First-principles data

CaLiSb<sub>2</sub> (#139) | DFT-PBEsol | bulk modulus: 39 GPa
ZrNb<sub>2</sub>Pt (#40) | DFT-r2SCAN | longest distance from Zr to its first shell of neighbours: 3.250 Å
InAlS<sub>2</sub> (#8) | DFT-PBEsol | theoretical band gap: 0.56 eV
3R-MoSe<sub>2</sub>, uniaxially strained by +1% along [0001] | PET-OMat-S+D3(BJ) (machine-learned potential) | volume: 19.9 Å³ per atom
La<sub>2</sub>Rh<sub>4</sub>FeBi<sub>3</sub> (#115) | DFT-r2SCAN (remark: not the ground state) | bulk modulus: 108 GPa
YFeC<sub>2</sub> (#129) | HSE03 | density of states within about 0.2 eV of the Fermi level: 0.366 states/eV per atom | spin polarisation near the Fermi level: 1.62 % | largest spin moment on one atom: 2.210 μB
Ba2SrFe3O9 (P-3m1), +0.75% shear strain between [11-20] and [1-100] | PBEsol+DMFT | largest lasting moment of a d shell in the paramagnet: 3.822 μB | largest instantaneous moment of a d shell: 3.975 μB
Mn<sub>5</sub>Pt (#189), constrained to the Mn<sub>5</sub>Ni lattice | AM05+SOC | density of states within about 0.2 eV of the Fermi level: 1.140 states/eV per atom
Pd<sub>9</sub>NiAg<sub>2</sub> (#123), (001)-plane biaxial strain: -1% | DFT-PBEsol | density of states within about 0.4 eV of the Fermi level: 1.264 states/eV per atom | spin polarisation near the Fermi level: -20.16 % | energy relative to the unstrained cell: 1.621 meV/atom | mean in-plane stress, positive in tension: -1.725 GPa
RaSr<sub>2</sub>Pb<sub>6</sub>As<sub>6</sub> (#162) | PET-MAD-S 1.6 (machine-learned potential) (remark: without LO-TO splitting) | highest zone-center phonon frequency: 159 cm⁻¹
SnPbGe<sub>3</sub>Si (#9) | SevenNet-0 (machine-learned potential) | bulk modulus: 49 GPa
Pt<sub>2</sub>Cu<sub>2</sub>Mn (#166), constrained to the Pt<sub>2</sub>Cu<sub>2</sub>Al lattice | HISS | net magnetic moment: 0.92 μB per atom
Pb<sub>2</sub>Nd<sub>2</sub>ZnW<sub>2</sub>O<sub>12</sub> (#148) | DFT-PBEsol | volume: 12.7 Å³ per atom
Ga<sub>2</sub>PAs (#8) | GW (G₀W₀@r2SCAN) | theoretical band gap: 2.00 eV [measured: Ga2PAs (alloy, F-43m): band gap = 2.0 eV (300 K)]
Ge<sub>2</sub>ZrSnO<sub>6</sub> (#123) | MACE-MPA-0 (machine-learned potential) | lowest optical phonon at the zone centre (negative if imaginary): -248.2 cm⁻¹
Mn<sub>2</sub>N (#58) | DFT-PBEsol | density of states within about 0.2 eV of the Fermi level: 0.786 states/eV per atom | spin polarisation near the Fermi level: 5.30 % | largest spin moment on one atom: 1.640 μB [measured: Mn2N (orthorhombic, Pbcn): ordered moment = 1.6 μB (for Mn, 120 K)]
MoNi<sub>3</sub>Ge<sub>2</sub>Si<sub>2</sub> (#38) | DFT-r2SCAN | density: 7.579 g/cm³ | mean distance to the nearest neighbour: 2.368 Å | lattice constant a: 3.379 Å | lattice constant b: 6.254 Å | lattice constant c: 9.819 Å | mean distance from the Mo site to its 6 nearest neighbours: 2.529 Å
perovskite CdTiO<sub>3</sub> (#62) | DFT-HSE06 | bulk modulus: 215 GPa [measured: bulk modulus = 212 GPa (perovskite, isotropic aggregate)]
WMo<sub>2</sub>SiN<sub>2</sub> (#99) | DFT-r2SCAN | volume: 11.8 Å³ per atom
AlAuB4 (P6/mmm), at 12 GPa | DFT-r2SCAN | lattice constant a: 2.987 Å | lattice constant c: 6.969 Å | density: 8.238 g/cm³ | mean distance to the nearest neighbour: 1.969 Å | shortest distance from Al to its first shell of neighbours: 2.278 Å | longest distance from Al to its first shell of neighbours: 2.278 Å
AgCuHgGeS<sub>4</sub> (#82) | DFT-HSE06 | formation energy: -0.34 eV per atom
Zr<sub>2</sub>CuAs<sub>2</sub> (#194) | PBEsol+SOC | density of states within about 0.2 eV of the Fermi level: 0.542 states/eV per atom
La<sub>10</sub>Ag<sub>8</sub>LiZn (#139) | DFT-r2SCAN | volume: 27.7 Å³ per atom
Nb<sub>2</sub>Ga (#139) | DFT-PBEsol | volume: 16.7 Å³ per atom
Ba2TlNbO6 (I4/m) | DFT-HSE06 | theoretical band gap: 3.64 eV
KGaGeO<sub>4</sub> (#82) | DFT-PBEsol (remark: doubtful) | hole mass (harmonic mean over directions): 3.411 m_e
K2AgAuS2 (C2/m) | DFT-r2SCAN | transverse speed of sound in a polycrystal: 1.495 km/s | elastic Debye temperature: 165.6 K
LuN2 (Fm-3m) | DFT (LDA) | density of states within about 0.2 eV of the Fermi level: 1.253 states/eV per atom | mean Fermi velocity: 3.537 10⁵ m/s
Ti<sub>3</sub>STe<sub>5</sub> (#156), (0001)-plane biaxial strain: +1% | rev-vdW-DF2 | density of states within about 0.2 eV of the Fermi level: 0.521 states/eV per atom | energy relative to the unstrained cell: 1.344 meV/atom | mean in-plane stress, positive in tension: 0.925 GPa
Tl<sub>2</sub>GeSe<sub>3</sub> (#2), (001)-plane biaxial strain: +0.75% | DFT-HSE06 | theoretical smallest direct gap: 2.028 eV | hole mass (harmonic mean over directions): 0.617 m_e [measured: unstrained Tl2GeSe3 (triclinic, P-1): band gap = 1.7 eV]
CuAlO<sub>2</sub> (#5) | DFT-PBEsol (remark: doubtful: the gap is so narrow that the bands may be inverted) | hole mass (harmonic mean over directions): 4.378 m_e [measured: CuAlO2 (delafossite 3R, R-3m): hole mass = 0.6 m_e (single crystal, in the basal plane, 300 K, ARPES)]
CN<sub>6</sub>O (#62), under 1 GPa | HSE06+D3(BJ) | theoretical smallest direct gap: 4.780 eV | median energy of the optical transitions: 7.776 eV